Simulation summary

Within GW (G0W0@HSE06), La₄Ti₃O₁₂ in No. 148 (+1.6% biaxial strain in the (0001) plane, other dimensions held) is found to have a computed smallest direct gap of 4.901 eV. Measurements on unstrained La4Ti3O12 (R-3) find a band gap of 3.95 eV (powder, diffuse reflectance onset).